Calculations on Ba3Sm4O9 [R3] with the free ion's multiplets yield a free-ion μ_eff of the f ion at 300 K of 1.6 μ_B.

With r²SCAN+U, we obtain for Na2FeAlMo2O10 [P3m1] an incompressibility of 76 GPa.

Calculations on molybdenum(III) bromide (MoBr3) [R-3c] with r²SCAN+U+rVV10 yield a calculated energy gap of 1.7 eV.

With PET-MAD, harmonic, on a structure that the potential relaxed and DFT didn't, we obtain for Ag3PdGaO4 [P2/m] a wavenumber of the lowest-lying q = 0 optical phonon computed with an ML potential (negative for an unstable mode) of 13 1/cm, a highest Γ-point phonon frequency without LO-TO splitting (machine-learning potential) of 645 1/cm, a lowest phonon frequency at cell-doubling wavevectors from a machine-learning potential (negative if imaginary) of -3 1/cm and a highest phonon wavenumber calculated with a machine-learning force field of 646 1/cm.

Calculations on ordered In0.5Al0.5N [Pna21] (without spin polarization) with r²SCAN+rVV10 yield a mean atomic volume of 13 Å³/atom.

Calculations on O4SiV2 [Fd-3m] with derived from the RPA on the spins' coupling (on r²SCAN+U's orbitals) yield an energy gain of the best antiparallel spin arrangement over parallel alignment in the random phase approximation of 315 meV per magnetic atom.

With DFT (r2SCAN), we obtain for Co2In2Si3 [P4/nmm] (remark: the magnetic order is undecided) a net magnetic moment μ of 0.1 μ_B/atom.

Calculations on MoSeS [P-3m1] with hybrid DFT (HSE06) yield a calculated energy gap of 1.3 eV. In the lab, MoSeS (P3m1) shows an optical gap of 1.68 eV (film, 1 layer, photoluminescence).

Calculations on In2La5Ru3 [I213] with DFT (r2SCAN) yield an exothermicity of the H2 uptake reaction of 1.64 eV per molecule and a relative mass taken up as H2 in the first step of 0.49 %.

With DFT (r2SCAN), we obtain for CrCoIrPdPtZn3 [P4mm] a net magnetic moment μ of 0.2 μ_B/atom.

Calculations on ZnNiCr4Te8 [F-43m] with DFT (r2SCAN) yield a mean atomic volume of 25 Å³/atom.

Calculations on Sr3Co2RuO9 [C2] with r²SCAN+U (remark: the magnetic order is undecided) yield a net magnetic moment μ of 0.0 μ_B/atom.

Calculations on SrYO2 [P2/m] with DFT (r2SCAN) yield a calculated energy gap of 0.0 eV.

Calculations on RbSbZn [P63/mmc] with r²SCAN+rVV10 yield an incompressibility of 30 GPa.

Calculations on AuInO5Pb [P212121] with r²SCAN+rVV10 yield a net magnetic moment μ of 0.0 μ_B/atom.

With r²SCAN+U, we obtain for Ba2BiCoO5 [Pma2] a net magnetic moment μ of 0.0 μ_B/atom.

Calculations on PtScZn2 [Fm-3m] with DFT (r2SCAN) yield a modulus of rigidity of 44 GPa and an E-modulus of 120 GPa.

Calculations on O2TiV [P63/mmc] with hybrid DFT (HSE06) yield a largest local moment of 2.11 μ_B, a spontaneous magnetization of 0.00 T and an energy advantage of parallel spin alignment over the best alternative arrangement of -291 meV per magnetic atom.

With r²SCAN+U+rVV10, we obtain for AgFeO4Se [Pca21] a calculated direct band gap of 1.43 eV.

With hybrid DFT (HSE06), we obtain for spinel GeN4Si2 a calculated energy gap of 4.7 eV.

Calculations on Fe2Nb [I4/mmm] with r²SCAN+rVV10 yield a mass density of 8.30 g/cm³, an energy relative to the most stable decomposition products of 56 meV atom⁻¹, an atomisation energy per atom of 5.51 eV atom⁻¹ and a total DOS at the Fermi energy of 0.53 per eV per atom.

Calculations on Mn2ScSi [C2] with DFT (r2SCAN) yield a calculated energy gap of 0.0 eV.

Calculations on Ca2MgMn2O2P2 [I4/mmm] with DFT (r2SCAN) yield a mean atomic volume of 15 Å³/atom.

Calculations on AuFeNi2 [Pmc21] with DFT (r2SCAN) (remark: the magnetic order is undecided) yield a net magnetic moment μ of 1.1 μ_B/atom.